DFT results

DFT (PBEsol) run on NiCoMn2Sb2 (R3m, No. 160), at 6 GPa finished: lattice constant a = 4.020 Å, lattice constant c = 19.75 Å, density = 8.489 g/cm³, mean distance to the nearest neighbour = 2.453 Å
DFT (PBEsol) run on PtCo3Fe2 (Cmmm, No. 65), under biaxial strain of +1.6% in the (100) plane finished: density of states within about 0.2 eV of the Fermi level = 0.900 states/eV per atom, spin polarisation near the Fermi level = -65.80 %, largest spin moment on one atom = 2.749 μB, mean in-plane stress, positive in tension = 6.480 GPa
LDA+U run on TiO2 (P3121) finished: calculated band gap = 3.80 eV [measured: TiO2 (anatase, I41/amd): band gap 3.2 eV]
DFT (PBE) run on AlIn2ScN4 (P-42m, No. 111) finished: calculated smallest direct gap = 1.526 eV
DFT (PBE) run on ferric titanate (Fe2TiO5) (Cmc2_1, No. 36), -3% uniaxial deformation along [100] finished: calculated band gap = 0.43 eV [measured: unstrained Fe2TiO5 (Cmcm): band gap 2.2 eV]
PBE+D3(BJ) run on Al3B5P8 (P3m1, No. 156) finished: energy of formation = 0.04 eV per atom
HSE06@PBE run on BaSrHf2O6 (P4/mmm), +2% biaxial strain in the (001) plane, other dimensions held finished: calculated smallest direct gap = 5.543 eV
PBE+D3 run on In2GeSiO7 (Cm), +3.6% biaxial strain in the (001) plane, other dimensions held finished: mean electron mass = 0.26 electron masses
SCAN run on calcite-type aluminum orthoborate (R-3c, No. 167) finished: calculated band gap = 6.76 eV
DFT (PBEsol) run on anti-K2NiF4-type Ca4Sb2O finished: mean electron mass = 0.20 electron masses
PBE+D3(BJ) run on InGa3TeSe3 (P3m1) finished: lattice constant a = 3.906 Å, lattice constant c = 16.31 Å, density = 5.304 g/cm³, mean distance to the nearest neighbour = 2.547 Å, shortest distance from Te to its first shell of neighbours = 2.775 Å, longest distance from Te to its first shell of neighbours = 2.775 Å
DFT (LDA) run on NiBaOSe (Cmcm, No. 63) finished: density of states within about 0.2 eV of the Fermi level = 0.752 states/eV per atom
PET-OMAD-S (machine-learned potential) run on Ge11Si (Cm) finished: volume = 22.5 Å³ per atom
DFT (PBEsol) run on NiFeB2 (Pmn2_1, No. 31) (remark: doubtful) finished: density of states within about 0.2 eV of the Fermi level = 0.286 states/eV per atom
DFT (PBE) run on skutterudite Co4LaSb12 finished: volume = 23.0 Å³ per atom
DFT (PBEsol) run on hexagonal hafnium diboride finished: lattice constant a = 3.130 Å, lattice constant c = 3.459 Å, density = 11.32 g/cm³, mean distance to the nearest neighbour = 2.039 Å [measured: a = 3.141, c = 3.47 Å (ZrB2 type, hexagonal, X-ray diffraction), density 11.1 g/cm³ (C32, calculated from X-ray lattice constants)]